V3CrP4 in Pm, -2% biaxial strain parallel to (001) by DFT-PBEsol (remark: doubtful: the average over energy may be far from the value at the Fermi level itself, and can even change the other way) -> average DOS within approximately ±0.2 eV of the Fermi level 0.562 states/eV per atom
PdBaC2O6 in R-3m by LAK -> average DOS within approximately ±0.2 eV of the Fermi level 0.243 states/eV per atom
BiIn5Ag2Ni2 in P3m1, +3% biaxial strain parallel to (0001) by optB88-vdW -> average DOS within approximately ±0.2 eV of the Fermi level 0.475 states/eV per atom
Ni, uniaxially strained by +0.75% along [111] by BLYP -> average DOS within approximately ±0.2 eV of the Fermi level 1.686 states/eV per atom, average electron speed at the Fermi level 2.769 10⁵ m/s, spin polarisation near the Fermi level -80.45 %, maximum local spin moment 0.622 μB; vs experiment: unstrained Ni (Fm-3m): ordered moment 0.6 μB (for Ni, reduced to saturation at 0 K)
Pt2ZrSc3 in P4/mmm by DFT-r2SCAN -> average DOS within approximately ±0.2 eV of the Fermi level 0.783 states/eV per atom
Hg4Pd3 in Immm by WC -> average DOS within approximately ±0.2 eV of the Fermi level 0.298 states/eV per atom
SnIrTe4 in P2/m by SCAN -> average DOS within approximately ±0.2 eV of the Fermi level 0.347 states/eV per atom
ZnGa2N in Cmcm by BEEF-vdW -> average DOS within approximately ±0.2 eV of the Fermi level 0.213 states/eV per atom
Mg5Pd4Ni in P4/mmm by WC (remark: doubtful) -> average DOS within approximately ±0.2 eV of the Fermi level 0.330 states/eV per atom
Hf4N2AsS in P-6m2, with the lattice vectors of Hf4C2AsS by DFT-r2SCAN -> average DOS within approximately ±0.2 eV of the Fermi level 0.378 states/eV per atom
AlPd3SnNi in P-6m2 by DFT-HSE06 -> average DOS within approximately ±0.2 eV of the Fermi level 0.314 states/eV per atom
Ru8W in I4/mmm by r2SCAN-L -> average DOS within approximately ±0.2 eV of the Fermi level 1.108 states/eV per atom
LuFeZn4 in F-43m by DFT-r2SCAN -> average DOS within approximately ±0.2 eV of the Fermi level 0.393 states/eV per atom, spin polarisation near the Fermi level -60.41 %, maximum local spin moment 2.354 μB
Co4Mn3 in I4/mmm by DFT-PBEsol -> average DOS within approximately ±0.2 eV of the Fermi level 1.178 states/eV per atom, spin polarisation near the Fermi level 29.52 %, maximum local spin moment 2.732 μB
CuSc3O in Cmcm, 4.5 GPa by DFT-r2SCAN -> average DOS within approximately ±0.2 eV of the Fermi level 0.812 states/eV per atom
Zn4FeMn in Immm by DFT-HSE06 -> average DOS within approximately ±0.2 eV of the Fermi level 0.223 states/eV per atom, spin polarisation near the Fermi level -28.43 %, maximum local spin moment 4.028 μB